polar orthorhombic HfO2(100) surface in Pca2_1, No. 29, 7.8 Å thick layer / PET-OMAD-S (machine-learned potential) / surface energy γ: 1.43 J/m²
Cu3Au-type AuAg3(111) surface, 9.6 Å thick layer / PW91 (remark: doubtful) / density of states N(E) averaged over approximately EF ± 0.2 eV: 0.236 states/eV per atom
MnP-type NiSi(001) surface, 13.8 Å thick layer / PBE / electron work function: 4.32 eV; vs measured: NiSi (Pnma): work function = 4.82 eV
chalcopyrite MgSiAs2 in I-42d, No. 122, Te_As, substituted fraction x = 1/16 / LDA (remark: doubtful: it includes the strain energy of another functional's geometry) / ΔE_sub: 1.10 eV
Te in Pm-3m / PBE / density of states N(E) averaged over approximately EF ± 0.2 eV: 0.575 states/eV per atom / Fermi-surface average of vF: 15.55 10⁵ m/s
MoWTe4 in P-6m2, No. 187, Te_Mo (q = 0), 24 atoms per supercell, pure elements as reference / PET-MAD-S 1.6 (machine-learned potential) (remark: doubtful: it includes the strain energy of another functional's geometry) / formation energy: 3.61 eV
NbTaLi2O6 in R-3, No. 148 / SevenNet-0 (machine-learned potential) (remark: doubtful: the cell and its end members may not have kept one structure) / ΔH_mix relative to LiNbO3 (R-3c) and LiTaO3 (R-3c): -3.547 meV per atom
WMoHf2O10 in Cm, No. 8 / PBEsol (remark: doubtful: the average over energy may be far from the value at the Fermi level itself, and can even change the other way) / density of states N(E) averaged over approximately EF ± 0.4 eV: 0.033 states/eV per atom
Y3LuAl2O9 in P31m / PBEsol / ΔHf: -3.34 eV/atom
NbCl4 in C2/m, No. 12 / PBE+D3(BJ) / unit cell dimension a: 11.81 Å / b: 6.808 Å / unit-cell parameter c: 8.236 Å / crystal density: 3.155 g/cm^3 / mean nearest-neighbour distance: 2.379 Å / lattice angle β of the conventional cell: 131.7 °; vs measured: b = 6.823 Å (X-ray diffraction, on the paper's own axes), density = 3.2 g/cm³ (monoclinic, 298 K)
MoSeTe in P3m1, No. 156, sheet, 1 ML / PW91 (remark: doubtful) / electron affinity: 4.07 eV
RhCo in P-6m2 / PBE / magnetic moment: 1.22 μB/atom
Sn2HfSe6 in C2/m, No. 12, sheet, thickness of 2 layers / PBE+D3(BJ) / mean nearest-neighbour distance: 2.700 Å / out-of-plane distance between the outermost atoms: 9.307 Å / average spacing between neighboring layers: 6.090 Å
PbAu2P2 in Cmcm, No. 63 / r2SCAN / density of states N(E) averaged over approximately EF ± 0.2 eV: 0.317 states/eV per atom
Ge3N4 in I-43d, No. 220 / MACE-MPA-0 (machine-learned potential) / cell volume per atom: 11.8 Å3/atom
TiHfO4(100) surface in I-4m2, No. 119, 7.8 Å thick layer / MACE-MPA-0 (machine-learned potential) / surface energy γ: 0.65 J/m²
HfTiN in Pmn21, (100) surface, 4.7 Å film / PBEsol / surface energy γ: 2.65 J/m²
AlGaPSb in R3m, No. 160 / PBEsol / cell volume per atom: 24.5 Å3/atom
Mo2S3Te in Cm, No. 8 / PET-MAD-S 1.6 (machine-learned potential) (remark: doubtful: it includes the strain energy of another functional's geometry) / ΔHf: -0.80 eV/atom
SnGe in P63mc, (10-10) surface, 7.4 Å film, hydrogen-capped / PBE / electron affinity: 3.67 eV
Co in Fm-3m, (111) surface, 10.0 Å film / PW91 / electron work function: 5.14 eV; vs measured: Co (fcc, Fm-3m): work function = 5 eV
Al2GaYN4 in P-42m, No. 111, Zn_Al, substituted fraction x = 1/8 / PBEsol / unit cell dimension a: 4.633 Å / unit-cell parameter c: 4.638 Å / average distance from the impurity site to the 4 nearest atoms: 2.075 Å / ΔV_atom/V_atom: 0.524 %
SnMn2W in Fm-3m, No. 225 / PBE (remark: doubtful) / density of states N(E) averaged over approximately EF ± 0.2 eV: 0.325 states/eV per atom
ZnSiN2 in P3m1, neutral Zn interstitial, 36-atom cell, from the pure elements / SCAN (remark: doubtful: it includes the strain energy of another functional's geometry) / formation energy: 5.14 eV
Sn2CdNi, (10-10) film, slab thickness of about 7 Å, indexed in the ordered cell, Sn atoms nearest the surface replaced with Ga / PBE / electron work function: 4.03 eV
Ni3CoSi8 in Pm-3m, No. 221, Au_Ni, substituted fraction x = 1/6 / PBEsol / unit cell dimension a: 5.435 Å / average distance from the impurity site to the 8 nearest atoms: 2.492 Å / ΔV_atom/V_atom: 4.614 %
ReMoS2Te2 in Imm2, No. 44 / r2SCAN / density of states N(E) averaged over approximately EF ± 0.4 eV: 0.413 states/eV per atom
wurtzite GaSb(11-20) surface in P6_3mc, No. 186, 6.5 Å thick layer / HSE06@PBE / VBM depth below vacuum: 5.21 eV; vs measured: GaSb (F-43m): ionisation energy = 4.91 eV
spinel ZnIn2O4 in Fd-3m / r²SCAN+D4 / electron band mass: 0.22 m0
Ti2SnO6 in C222 / r2SCAN (remark: doubtful) / hole eff. mass (directional harmonic avg.): 2.721 m0
Sb4Se3Te3 in C2/m, (010) surface, 8.3 Å film / PET-OMat-S (machine-learned potential) / surface energy γ: 0.17 J/m²
TaMoS4 in P-6m2, Re substituting for Mo, under -1.2% of biaxial strain in the (0001) plane, 1 in 4 / PBE / density of states N(E) averaged over approximately EF ± 0.4 eV: 0.412 states/eV per atom